DFT results

According to r2SCAN, PdSe2Zr6 in P-62m has an average DOS within approximately ±0.2 eV of the Fermi level of 0.515 states/eV per atom.
According to PBEsol, GeInSb in P63mc has an average DOS within approximately ±0.2 eV of the Fermi level of 0.407 states/eV per atom.
At the TPSS level, CoNiAs in P4/nmm shows an average DOS within approximately ±0.2 eV of the Fermi level of 0.318 states/eV per atom.
According to HISS, C15 Fe2Zr in Fd-3m (same cell size and shape as NpFe2) has an average DOS within approximately ±0.2 eV of the Fermi level of 0.435 states/eV per atom, an electron spin polarization in an energy window around EF of 26.46 % and a highest spin magnetic moment among all atomic sites of 2.796 μB. Measurements on Fe2Zr (Fd-3m) find an ordered moment of 2.11 μB (for Fe, leaving out a diffuse negative magnetisation, at 4.2 K, by polarised neutron diffraction, on a single crystal).
According to r2SCAN, O2PdZn in R-3m ([1-100], [0001] shear strain component = +5.4%) has an average DOS within approximately ±0.2 eV of the Fermi level of 0.667 states/eV per atom, a mean Fermi velocity ⟨vF⟩ of 3.761 10⁵ m/s, a strain-induced change in total energy of 4.698 meV/atom and a shear stress of 2.376 GPa.
According to LDA, Cu4Ta3 in I4/mmm has an average DOS within approximately ±0.2 eV of the Fermi level of 0.698 states/eV per atom.
At the LDA level, Gd3SSn in Pm-3m shows an average DOS within approximately ±0.2 eV of the Fermi level of 1.447 states/eV per atom, an electron spin polarization in an energy window around EF of -52.11 % and a highest spin magnetic moment among all atomic sites of 6.801 μB.
According to r2SCAN+SOC, TiW2 in Cmcm (same cell size and shape as W2Mo) has an average DOS within approximately ±0.2 eV of the Fermi level of 0.872 states/eV per atom.
At the HSE06 level, Bi2CdSn in Pmmn shows an average DOS within approximately ±0.2 eV of the Fermi level of 0.388 states/eV per atom.
At the r2SCAN level, Mn5Ti4Y in P4/mmm (remark: doubtful) shows an average DOS within approximately ±0.2 eV of the Fermi level of 0.897 states/eV per atom, an electron spin polarization in an energy window around EF of -58.58 % and a highest spin magnetic moment among all atomic sites of 2.995 μB.
According to HSE06, CoGdPb5 in P4/mmm ((001) in-plane biaxial strain of +1%) has an average DOS within approximately ±0.2 eV of the Fermi level of 0.475 states/eV per atom, an electron spin polarization in an energy window around EF of -10.01 %, a highest spin magnetic moment among all atomic sites of 7.203 μB, a strain-induced change in total energy of 1.215 meV/atom and an average in-plane stress (σxx + σyy)/2 (tensile > 0) of 0.451 GPa.
At the MVS level, Ag2Pd3 in P4/mmm ((001) in-plane biaxial strain of -1%) shows an average DOS within approximately ±0.2 eV of the Fermi level of 0.752 states/eV per atom.
According to PBEsol, Fe3Mn3Ni2Pt2 in P4mm (under an applied pressure of 3 GPa) has an average DOS within approximately ±0.2 eV of the Fermi level of 0.824 states/eV per atom, an electron spin polarization in an energy window around EF of -5.11 % and a highest spin magnetic moment among all atomic sites of 3.472 μB.
At the PBEsol level, MnPd4Sc5 in P4/mmm shows an average DOS within approximately ±0.2 eV of the Fermi level of 0.778 states/eV per atom, an electron spin polarization in an energy window around EF of -32.07 % and a highest spin magnetic moment among all atomic sites of 1.391 μB.
According to PBEsol, PSc5Se4 in I4/m has an average DOS within approximately ±0.2 eV of the Fermi level of 0.507 states/eV per atom.
At the LAK level, Co2MgTa in Fm-3m (same cell size and shape as MgZrCo2) shows an average DOS within approximately ±0.2 eV of the Fermi level of 0.896 states/eV per atom, a mean Fermi velocity ⟨vF⟩ of 2.614 10⁵ m/s, an electron spin polarization in an energy window around EF of -28.42 % and a highest spin magnetic moment among all atomic sites of 1.286 μB.
At the vdW-DF level, Pd2AuTe6 in P-31m (+2.4% biaxial strain in the (0001) plane) shows an average DOS within approximately ±0.2 eV of the Fermi level of 0.543 states/eV per atom.
According to PBEsol, Ag7Pd2 in I4/mmm (remark: doubtful) has an average DOS within approximately ±0.2 eV of the Fermi level of 0.327 states/eV per atom.
According to MS0, AgPd2Sb in P4/mmm has an average DOS within approximately ±0.2 eV of the Fermi level of 0.409 states/eV per atom and a mean Fermi velocity ⟨vF⟩ of 7.082 10⁵ m/s.
At the HSE06 level, CoPt2Si3Ti3 in P3m1 ((0001) in-plane biaxial strain of +2%) shows an average DOS within approximately ±0.2 eV of the Fermi level of 0.330 states/eV per atom.
According to PBEsol, Ge2NiZr in P4/nmm (remark: doubtful) has an average DOS within approximately ±0.2 eV of the Fermi level of 0.634 states/eV per atom.
According to SOGGA, Ga4La3 in Immm has an average DOS within approximately ±0.2 eV of the Fermi level of 0.784 states/eV per atom.
At the r2SCAN level, Fe6GaGe in P-6m2 ((0001) in-plane biaxial strain of -3%) shows an average DOS within approximately ±0.2 eV of the Fermi level of 0.537 states/eV per atom, an electron spin polarization in an energy window around EF of -30.63 %, a highest spin magnetic moment among all atomic sites of 2.520 μB, a strain-induced change in total energy of 23.02 meV/atom and an average in-plane stress (σxx + σyy)/2 (tensile > 0) of -11.01 GPa.
According to TPSS, Ag3Cl5 in C2/m has an average DOS within approximately ±0.2 eV of the Fermi level of 0.318 states/eV per atom.
According to LDA, BaAuP in P-6m2 (+1% uniaxial strain along [0001]) has an average DOS within approximately ±0.2 eV of the Fermi level of 0.168 states/eV per atom, a strain-induced change in total energy of 0.758 meV/atom and a uniaxial stress (tension positive) of 0.787 GPa.
According to HSE06+D3(BJ), Ge3S4Te2 in P3m1 (+1% biaxial strain in the (0001) plane) has an average DOS within approximately ±0.2 eV of the Fermi level of 0.400 states/eV per atom.
At the r2SCAN+rVV10 level, Cr3Cu in Cmmm shows an average DOS within approximately ±0.2 eV of the Fermi level of 0.767 states/eV per atom and a mean Fermi velocity ⟨vF⟩ of 3.812 10⁵ m/s.
According to r2SCAN, Mo3Ni2W3 in P4mm ([001], [110] shear strain component = +3%) has an average DOS within approximately ±0.2 eV of the Fermi level of 0.770 states/eV per atom, a strain-induced change in total energy of 5.987 meV/atom and a shear stress of 4.438 GPa.
According to BEEF-vdW, Co4Ir3 in Immm has an average DOS within approximately ±0.2 eV of the Fermi level of 1.417 states/eV per atom, an electron spin polarization in an energy window around EF of -11.45 % and a highest spin magnetic moment among all atomic sites of 1.487 μB.
At the HSEsol level, C11b AlCr2 in I4/mmm (under an applied pressure of 2 GPa) shows an average DOS within approximately ±0.2 eV of the Fermi level of 0.457 states/eV per atom and a mean Fermi velocity ⟨vF⟩ of 5.033 10⁵ m/s.
At the PBEsol level, Cd2S3SeSn2 in P4/mmm shows an average DOS within approximately ±0.2 eV of the Fermi level of 0.172 states/eV per atom.
According to PBEsol, LaMnPb2Ti in I-4m2 (remark: not the ground state; doubtful) has an average DOS within approximately ±0.2 eV of the Fermi level of 0.886 states/eV per atom, an electron spin polarization in an energy window around EF of -15.57 %, a highest spin magnetic moment among all atomic sites of 3.242 μB, a magnetocrystalline anisotropy energy E_MCA (positive favors an easy axis) of 0.359 meV/atom, a magneto-crystalline anisotropy energy (MAE) per volume (positive values favour an easy axis) of 2.397 MJ/m³ and an orbital moment of the most magnetic element of 0.041 μB.